At the SCAN+rVV10 level, SnZnSe2 (P63mc) shows a volume of 26 Å³ per atom.
According to r2SCAN meta-GGA, CsYIn2I4Br2 (P1) (+1% uniaxial strain along [001]) has a volume of 47 Å³ per atom.
According to DFT (PBEsol), Nb4Al3 (P6/mmm) has a volume of 16 Å³ per atom.
According to SevenNet-l3i5 (machine-learned potential), orthorhombic perovskite bismuth indate (Pna2<sub>1</sub>) (+2.4% equibiaxial strain in (001)) has a volume of 15 Å³ per atom. Experimentally, unstrained BiInO3 (Pna21) has a volume of 13.99 Å³/atom (diffraction).